{"formula": "LuSeCl", "sg": "F-43m", "xc": "rSCAN", "average electron effective mass [mₑ]": 0.49}
{"formula": "Cd3Hg2Se5", "sg": "I-4m2", "case": "-2% uniaxial strain along [100]", "xc": "Stillinger-Weber (force field)", "frequency of the lowest Γ-point optical mode (negative values denote imaginary frequencies) [cm⁻¹]": 43.18}
{"formula": "GaLaSe₂", "sg": "Pmn2₁", "xc": "DFT (LDA)", "theoretical direct gap Eg,dir [eV]": 1.542}
{"formula": "ZnGaAlS2O2", "sg": "C2", "case": "-2% biaxial strain in the (001) plane", "xc": "MACE-MPA-0 (machine-learned potential)", "remark": "without LO-TO splitting", "highest optical phonon frequency at Γ [cm⁻¹]": 695}
{"formula": "SnW₂SeS₄Te", "sg": "Cm", "xc": "r2SCAN+rVV10", "theoretical bandgap energy [eV]": 0.4}
{"formula": "Zn₂AgPt", "sg": "Fm3̄m", "xc": "DFT-HSE06", "frequency of the lowest Γ-point optical mode (negative values denote imaginary frequencies) [cm⁻¹]": 100.1}
{"formula": "FeFrF₆", "sg": "R3̄m", "xc": "DFT-HSE06", "remark": "without LO-TO splitting", "highest optical phonon frequency at Γ [cm⁻¹]": 686}
{"formula": "K2NiF4-type Rb2MgF4", "sg": "I4/mmm", "case": "+3% uniaxial strain along [100]", "xc": "DFT-HSE06", "remark": "without LO-TO splitting", "highest optical phonon frequency at Γ [cm⁻¹]": 431}
{"formula": "AlRhW₂", "sg": "I4/mmm", "xc": "MACE-MPA-0 (machine-learned potential)", "cell volume per atom [A^3/atom]": 15}
{"formula": "CdHg₄Te₅", "sg": "I4̄m2", "xc": "DFT-PBEsol", "second-order elastic constant C44 [GPa]": 20.24, "Poisson's ratio (Hill)": 0.349, "vL (polycrystal) [km s⁻¹]": 2.845, "polycrystalline transverse sound velocity [km s⁻¹]": 1.369, "Debye temperature from elastic constants [K]": 140.7}
{"formula": "MgTe", "sg": "P3̄m1", "xc": "rev-vdW-DF2", "cell volume per atom [A^3/atom]": 33, "experiment": "MgTe (P63mc): volume 33.00 Å³/atom (diffraction)"}
{"formula": "CoNiW2P4", "sg": "P-3m1", "xc": "r2SCAN+rVV10", "cell volume per atom [A^3/atom]": 13}
{"formula": "Mg₂Te₃O", "sg": "P2₁", "xc": "DFT-PBEsol", "cell volume per atom [A^3/atom]": 26}
{"formula": "AlCu₂Mg", "sg": "C2/m", "xc": "optPBE-vdW", "electronic DOS in a window of about ±0.4 eV centered on the Fermi energy [states/eV per atom]": 0.256}
{"formula": "zinc-blende InSb", "sg": "F-43m", "case": "+4.5% biaxial strain in the (111) plane", "xc": "DFT-PBEsol", "frequency of the lowest Γ-point optical mode (negative values denote imaginary frequencies) [cm⁻¹]": 154.3, "κl,avg (300 K) [W/(m K)]": 10.14, "phonon thermal conductivity perpendicular to the c-axis at room temperature [W/(m K)]": 9.989, "lattice contribution to the c-axis thermal conductivity at room temperature [W/(m K)]": 10.46, "isotropic average of the lattice thermal conductivity tensor at room temperature in the absence of isotopic disorder [W/(m K)]": 10.19, "experiment": "unstrained InSb (F-43m): thermal conductivity 0.18 W/(cm K) (300 K), thermal conductivity 16 W/(m K) (300 K, lattice part); unstrained InSb (sphalerite, F-43m): thermal conductivity 16 W/(m K) (300 K)"}
{"formula": "AuCd", "sg": "R-3m", "case": "on the lattice of AuAg", "xc": "LAK", "electronic DOS in a window of about ±0.2 eV centered on the Fermi energy [states/eV per atom]": 0.291, "average vF [10⁵ m/s]": 12.78}
{"formula": "ZrGeO4", "sg": "I-4m2", "xc": "rigid-ion Morse (force field)", "remark": "doubtful: it relaxed to a cell whose proportions differ from the given one's by over 8%; without LO-TO splitting", "highest optical phonon frequency at Γ [cm⁻¹]": 981, "experiment": "ZrGeO4 (I41/a): highest zone-centre phonon 802 cm⁻¹ (powder, Raman spectroscopy)"}
{"formula": "TlBa₂IO₆", "sg": "R3̄", "xc": "MACE-MPA-0 (machine-learned potential)", "frequency of the lowest Γ-point optical mode (negative values denote imaginary frequencies) [cm⁻¹]": 57.45}
{"formula": "MgCaK₂As₂", "sg": "P4̄m2", "xc": "N12", "shear modulus (VRH average) [GPa]": 15.91, "VRH Young's modulus [GPa]": 39.34, "second-order elastic constant C11 [GPa]": 54.76, "second-order elastic constant C12 [GPa]": 10.82, "second-order elastic constant C13 [GPa]": 14.70}
{"formula": "YScGa2N4", "sg": "C2/m", "xc": "DFT-PBEsol", "remark": "without LO-TO splitting", "highest optical phonon frequency at Γ [cm⁻¹]": 629}
{"formula": "HfTiCN", "sg": "R3m", "case": "on the lattice of VTiCN", "xc": "PBEsol+DMFT", "largest long-lived d-shell local moment in the paramagnetic state [μB]": 0.007, "highest instantaneous on-site magnetic moment of the d electrons [μB]": 1.485, "mass enhancement m*/m": 1.057}
{"formula": "ZnTa2O6", "sg": "C2/m", "xc": "MACE-MPA-0 (machine-learned potential)", "ΔHf [eV per atom]": -2.6}
{"formula": "RuNb₂TiN₂", "sg": "Imm2", "xc": "DFT-r2SCAN", "EPC constant λ": 0.416, "electronic mean free path at room temperature [nm]": 3.444}
{"formula": "Cu₃AsSe₃S", "sg": "R3m", "case": "external pressure of 4 GPa", "xc": "MN15-L", "electronic DOS in a window of about ±0.2 eV centered on the Fermi energy [states/eV per atom]": 0.218}
{"formula": "Cu₂Ti", "sg": "P6/mmm", "xc": "PBEsol+SOC", "electronic DOS in a window of about ±0.2 eV centered on the Fermi energy [states/eV per atom]": 0.732}
{"formula": "Mo₄HfTa", "sg": "P3̄m1", "xc": "rSCAN", "theoretical bandgap energy [eV]": 0.0}
{"formula": "RuHf₂", "sg": "P4/mmm", "xc": "DFT-HSE06", "cell volume per atom [A^3/atom]": 19}
{"formula": "BSe", "sg": "Fmm2", "xc": "RPA@r2SCAN", "energy relative to the R3̄m phase [meV atom⁻¹]": 19.67}
{"formula": "MnCu₂SiSe₂Te₂", "sg": "Fmm2", "xc": "DFT-r2SCAN", "remark": "without LO-TO splitting", "highest optical phonon frequency at Γ [cm⁻¹]": 369}
{"formula": "IrCdRbI₄Cl₂", "sg": "C2", "xc": "DFT-PBEsol", "average electron effective mass [mₑ]": 1.58}
{"formula": "RuCaO₄", "sg": "I4₁/a", "xc": "r2SCAN+rVV10", "cell volume per atom [A^3/atom]": 13}
{"formula": "FeV₂", "sg": "Cmcm", "xc": "DFT-r2SCAN", "ΔHf [eV per atom]": 0.0}